Al2Au2Th in I4/mmm, tetragonal by DFT-r2SCAN → width of the hyperbolic range of photon energy 0.00 eV, chroma C* 6, lightness L* 78, redness a* 0.00, yellowness b* 6, least plasma energy over polarisations 4.36 eV
LiNaAs2S4 in Pc, monoclinic by DFT-HSE06 → theoretical least direct gap 1.99 eV
Li3H2F in Cmc21 by DD-r2SCANH → theoretical band gap 7.5 eV
Al2NiMo2B2 in Cmmm, orthorhombic by DFT-r2SCAN → shear modulus 132.4 GPa, Young's modulus 332 GPa
LiCoAl2O5 in P2/m by r2SCAN+U (remark: without LO-TO splitting) → highest zone-center phonon frequency 955 cm-1
ZnTe in F-43m by at 0 K, r2SCAN → largest clamped Pockels coefficient r 4.45 pm/V, clamped n³r in the best direction 98.0 pm/V, largest clamped n³r over the permittivity along the field 9.32 pm/V
Ti2BiAgO6 in Cm, monoclinic by DFT-HSE06 → theoretical band gap 3.4 eV
Hg3Li5 in R-3m, rhombohedral by r2SCAN+rVV10 → net magnetic moment 0.0 μB/atom
Li8GeO6 in P31m, trigonal by DFT-HSE06 → formation energy -1.9 eV/atom
Re3BeAlSi4 in Cm by DFT (LDA) → depth of absorption at 30.4 nm by TDDFT 72.3 nm, depth of absorption at 58.4 nm by TDDFT 11.1 nm, reflectance at 30.4 nm by TDDFT 0.35 %, reflectance at 58.4 nm by TDDFT 41.5 %
LiB13C2 in Imma by DFT-r2SCAN (remark: without LO-TO splitting) → highest zone-center phonon frequency 1674 cm-1
TiPb3O6 in Cm, monoclinic by DFT-r2SCAN → density 8.45 g/cm³, energy above competing phases 46 meV/atom, cohesive energy 4.80 eV/atom
Ga2CsSbSe2 in P-4m2, tetragonal by r2SCAN+rVV10 → formation energy -0.8 eV/atom
Rh4Ca3K9Si4 in P4/nmm, tetragonal by DFT-r2SCAN → volume 46 Å³/atom
MgCaTe2 in Pmc2_1, orthorhombic by at 0 K, r2SCAN+rVV10 → largest clamped Pockels coefficient r 10.34 pm/V, clamped n³r in the best direction 144.2 pm/V, largest clamped n³r over the permittivity along the field 7.57 pm/V
CdCu in Pm-3m, cubic by linear response in PBEsol → electron-phonon coupling λ 0.32
BaNbN2 in P4/nmm by DFT-r2SCAN → volume 17 Å³/atom
CaMg3Te4 in R-3m by r2SCAN+rVV10 → volume 27 Å³/atom
alpha-P3N5 in C2/c by DFT-r2SCAN → volume 12 Å³/atom; vs expt.: P3N5 (Imm2): volume 9.25 Å³/atom (diffraction)
Ca5Tl4Cs6Cl20 in P1, triclinic by r2SCAN+rVV10 → volume 34 Å³/atom
Bi2KTe4 in P4/mmm, tetragonal by vdW-DF-cx → formation energy -0.1 eV/atom
MgHo2Si2 in P4/mbm, tetragonal by DFT-r2SCAN (remark: 4f moments left out) → net magnetic moment 0.0 μB/atom
Ga2BeTc in I4/mmm, tetragonal by DFT-r2SCAN → net magnetic moment 0.0 μB/atom
CuI in P-3m1, trigonal by DFT-r2SCAN → mean electron effective mass 0.29 m_e; vs expt.: CuI (F-43m): electron mass 0.3 m_e (quoted handbook value)